{"formula": "costibite CoSbS", "sg": "Pmn21", "observed": "a = 3.608, b = 4.873, c = 5.852 Å (diffraction, on the paper's own axes), density = 6.87 g/cm³ (marcasite type, 298 K, ordered, mineral costibite, X-ray density)", "xc": "PBEsol", "unit cell dimension a [Å]": 3.583, "b-axis lattice constant [Å]": 4.787, "c-axis length [Å]": 5.755, "density [g/cc]": 7.158, "mean nearest-neighbour (NN) spacing [Å]": 2.316, "shortest interatomic distance [Å]": 2.246}
{"formula": "hexagonal zinc telluride(11-20)", "sg": "P6_3mc", "case": "thickness t = 4.4 Å", "observed": "ZnTe (F-43m): ionisation energy = 5.79 eV", "xc": "LDA", "E_vac − E_VBM [eV]": 5.81}
{"formula": "rhombohedral BiSbTe3", "sg": "R3m", "case": "sheet, 3-layer slab", "xc": "r²SCAN+rVV10", "remark": "doubtful", "E_vac − E_CBM [eV]": 4.49}
{"formula": "rhombohedral GeSiCSn(11-20)", "sg": "R3m", "case": "thickness t = 3.7 Å", "xc": "optB86b-vdW", "E_vac − E_VBM [eV]": 5.02}
{"formula": "cubic LiAgTe(110)", "sg": "F-43m", "case": "thickness t = 4.6 Å", "xc": "CHGNet 0.3.0+D3(BJ) (machine-learned potential)", "surface formation energy [J m⁻²]": 0.40}
{"formula": "β-nickel diarsenide(100)", "case": "thickness t = 4.7 Å", "xc": "MACE-MPA-0 (machine-learned potential)", "surface formation energy [J m⁻²]": 1.16}
{"formula": "tetragonal AgCuAl(100)", "sg": "I4mm", "case": "thickness t = 7.9 Å", "xc": "PBE", "remark": "doubtful", "density of states within about 0.2 eV of the Fermi energy [states/eV per atom]": 0.294}
{"formula": "cubic TiCo2Be", "sg": "Fm-3m", "xc": "MACE-MPA-0 (machine-learned potential)", "ΔEf [eV atom⁻¹]": -0.40}
{"formula": "trigonal Al5GaN6", "sg": "P31m", "case": "neutral N_i, cell size N_atoms = 36", "xc": "PBEsol", "maximum atomic displacement in the host lattice [Å]": 0.659}
{"formula": "orthorhombic WMoGeSi3(010)", "sg": "Amm2", "case": "thickness t = 6.9 Å", "xc": "PW91", "work function [eV]": 4.34}
{"formula": "HgZnSe2", "sg": "P3m1", "case": "(11-20) surface, 4.1 Å film", "xc": "PBEsol", "surface formation energy [J m⁻²]": 0.19}
{"formula": "monoclinic Al6As5P", "sg": "Cm", "xc": "GFN1-xTB (tight binding)", "frequency of the highest optical mode at Γ in the computed cell [cm^-1]": 403.2, "mixing enthalpy with respect to F-43m AlP and F-43m AlAs [meV atom⁻¹]": -15.20}
{"formula": "tetragonal Ta4WC5(100)", "sg": "I4/m", "case": "thickness t = 3.5 Å", "xc": "PBE", "mean nearest-neighbour (NN) spacing [Å]": 2.080, "film thickness t from the outermost nuclear positions [Å]": 2.959, "shortest interatomic distance [Å]": 2.054}
{"formula": "Ta2CuAl", "sg": "Pmmm", "xc": "PET-OMAD-S (machine-learned potential)", "remark": "without LO-TO splitting", "highest-frequency Γ mode without LO–TO splitting [cm^-1]": 341}
{"formula": "wurtzite aluminium arsenide", "sg": "P6_3mc", "observed": "AlAs (F-43m): volume = 22.67 Å³/atom (diffraction)", "xc": "PBEsol", "V/N [Å³/atom]": 22.9}
{"formula": "orthorhombic LiBiO2", "sg": "Pmm2", "case": "neutral F_i, +4.5% biaxial strain in the (100) plane of the ordered structure, 32-atom supercell", "xc": "PBE+D3(BJ)", "maximum atomic displacement in the host lattice [Å]": 1.977}
{"formula": "rhombohedral GaAl3O6(11-20)", "sg": "R-3", "case": "thickness t = 9.8 Å", "xc": "r²SCAN", "surface formation energy [J m⁻²]": 1.70}
{"formula": "orthorhombic Mg3ZnO4", "sg": "Cmmm", "xc": "HSE06", "computed band gap Eg [eV]": 5.28}
{"formula": "rhombohedral BiSbSeTe2", "sg": "R3m", "case": "sheet, thickness 1 layer", "xc": "LDA", "computed band gap Eg [eV]": 0.69}
{"formula": "2H-SiC", "sg": "P63mc", "case": "B substituting for Si, under -0.75% of biaxial strain in the (0001) plane, 1 in 18", "xc": "PBEsol", "energy of substitution [eV]": 2.20}
{"formula": "trigonal Si2CGe", "sg": "P3m1", "case": "B_C (site 1 of 2), 1/8 substitution", "xc": "PBE", "density of states within about 0.4 eV of the Fermi energy [states/eV per atom]": 0.135}
{"formula": "cubic Zr3VC4", "sg": "Pm-3m", "case": "Mo_V, 1/4 substitution", "xc": "TPSS", "density of states within about 0.4 eV of the Fermi energy [states/eV per atom]": 0.386}
{"formula": "rock-salt vanadium(IV) carbide(001)", "case": "thickness t = 16.5 Å", "observed": "VC (Fm-3m): mean surface energy = 1.35 J/m²", "xc": "r²SCAN", "surface formation energy [J m⁻²]": 1.35}
{"formula": "trisilicon tetranitride", "case": "(0001) film, around 7 angstroms thick, outermost nitrogen swapped out for antimony", "xc": "PBE", "E_vac − E_VBM [eV]": 5.21}